| crystal | symmetry | system | expt. | functional | remark | calculated band gap [eV] |
|---|---|---|---|---|---|---|
| K3RbBeP2 | R3m | - | - | r2SCAN0 | - | 2.66 |
| SeTe2 | P1 | - | - | rSCAN | doubtful: the cells may differ in a second way, such as a distortion that only some of them made, so their differences needn't come from the stated change | 0.75 |
| GaAsO4 (gallium arsenate) | I-4 | on the lattice of AlAsO4 | - | DD-r2SCANH | - | 8.03 |
| zinc-blende ZnSe | F-43m | +1.5% uniaxial strain along [001] | unstrained ZnSe (F-43m): band gap 2.7 eV (bulk) | r²SCAN | - | 1.82 |
| Cs4Ca2Te3S | Cm | - | - | DD-r2SCANH | - | 3.95 |
| wurtzite cadmium telluride | P63mc | +1% biaxial strain in the (11-20) plane | CdTe (P63mc): band gap 1.47 eV (film, UV-Vis absorption) | r2SCANh+SOC | - | 1.38 |
| NaKInGaF6 | F-43m | - | - | rVV10 | - | 3.98 |
| LuCoH6 | R-3m | - | - | WC | - | 1.03 |
| Mo2RuAl | P4mm | - | - | HSE06 | - | 0.00 |
| PtAuCuIn | F222 | - | - | HSE06 | - | 0.00 |
| SrRh2P2 | P3221 | - | - | LDA | - | 0.16 |
| Hf2ZrVN4 | Pmmm | on the lattice of Hf2ZrTiN4 | - | HSE06 | - | 0.00 |